Calculated properties

Ge2BiSbTe5 (Cm) (-1.5% biaxial strain in the (001) plane) was studied in HSE06, where its calculated band gap Eg equals 0.32 eV.
Ti2NbN3 (P-3m1) (-0.5% biaxial strain in the (0001) plane) was studied in PBEsol, where its calculated band gap Eg equals 0.00 eV.
Within PBE, orthorhombic Nb2FeGe4 (Cmcm) is found to have a maximum local spin moment of 2.530 Bohr magnetons.
Within LDA, trigonal K2GeF6 (uniaxially strained by +0.75% along [0001]) is found to have a me* of 0.66 m_e.
monoclinic Y2TiSiO7 (Cm) was studied in r2SCAN+rVV10, where its me* equals 2.97 m_e.
Within PET-OMat-S (machine-learned potential), trigonal V4MoCAs4 (P3m1) is found to have a VRH shear modulus G of 100.0 GPa, a VRH Young's modulus of 250.1 GPa, a C11 of 241.3 GPa, a C12 of 83.73 GPa, a C13 of 137.1 GPa and a C33 of 360.7 GPa.
CdCl2-type NiCl2 was studied in HSE06, where its maximum local spin moment equals 1.635 Bohr magnetons. When it is measured, the ordered moment is 2.11 μB (for Ni).
Within r²SCAN, monoclinic Cd3ZnSe4 (P21) (uniaxially strained by +1.5% along [001]) is found to have a directionally averaged hole effective mass (harmonic mean) of 0.282 m_e, a strain-induced change in total energy of 0.843 meV atom⁻¹ and a uniaxial stress (+ tensile, − compressive) of 0.721 GPa.
cubic Gd2Mo2O7 (Fd-3m) was studied in PBEsol, where its lattice parameter a equals 10.29 Å, its calculated density equals 7.539 g/cc, its mean nearest-neighbor separation equals 2.076 Å, its shortest Mo–X distance (X in the first shell) equals 2.019 Å and its longest center-to-vertex distance in the Mo coordination polyhedron equals 2.019 Å. In experiments on it, a = 10.366 Å (cubic pyrochlore, powder, 300 K, X-ray diffraction).
Sr2HfSnO6 (P4/mmm) (at 2 GPa) was studied in PBE, where its me* equals 0.30 m_e.
Within PBEsol, hexagonal Cu5Sn3 (P-6m2) (using the Cu5Co3 cell parameters) is found to have a density of states within about 0.2 eV of the Fermi energy of 0.262 states/eV per atom.
hexagonal ZrN (P63/mmc) (starting from the NiAs-type structure) was studied in PBEsol, where its density of states within about 0.4 eV of the Fermi energy equals 0.366 states/eV per atom.
Within PET-OMAD-S (machine-learned potential), TaNb (Cmmm) is found to have a lowest zone-center optical phonon frequency (negative if imaginary) of 97.33 cm⁻¹.
orthorhombic YAlO3 (Pnma) was studied in HSE06@PBE, where its calculated band gap Eg equals 7.55 eV.
orthorhombic Pb2ZrHfO6 (Pmm2) (biaxial ε∥ = +2%, (001) plane) was studied in MACE-MPA-0 (machine-learned potential), where its strain-induced change in total energy equals 8.125 meV atom⁻¹ and its mean in-plane normal stress in the tension-positive convention equals 4.392 GPa.
InGa2As3 (Imm2) (-0.5% biaxial strain in the (010) plane) was studied in PBEsol, where its lattice parameter a equals 4.077 Å, its length of lattice vector b equals 12.33 Å, its unit-cell edge length c equals 5.777 Å, its calculated density equals 5.477 g/cc, its mean nearest-neighbor separation equals 2.473 Å and its shortest As–X distance (X in the first shell) equals 2.447 Å.
Within LDA, trigonal Ga2TeSe (P-3m1) (remark: doubtful: it includes the strain energy of another functional's geometry) is found to have an energy measured from that of the P-6m2 ordering with an unlike-pair fraction of 30% of -0.003 meV atom⁻¹.
Within MACE-MPA-0 (machine-learned potential), tetragonal HfVN2 (P4/mmm) (uniaxially strained by -3.6% along [100]) (remark: not the ground state) is found to have a cell volume per atom of 10.3 Å3/atom.
trigonal SnSi5C4Ge2 (P3m1) was studied in PBEsol, where its E_f equals 0.33 eV/atom.
trigonal Ga2AlP2As (P3m1) (at 6 GPa) was studied in PET-OMat-S (machine-learned potential), where its cell volume per atom equals 20.3 Å3/atom.
Within rSCAN, monoclinic Hf4Zr2CN5 (Cm) is found to have a density of states within about 0.4 eV of the Fermi energy of 0.266 states/eV per atom.
monoclinic Cd7SeSTe5 (Cm) was studied in SCAN (remark: doubtful: it includes the strain energy of another functional's geometry), where its E_f equals -0.54 eV/atom.
Within SCAN, YGe2SbTe5 (P3m1) (remark: doubtful: it includes the strain energy of another functional's geometry) is found to have an E_f of -0.47 eV/atom.
Al3B3N5As (P3m1) was studied in rSCAN, where its calculated band gap Eg equals 0.00 eV.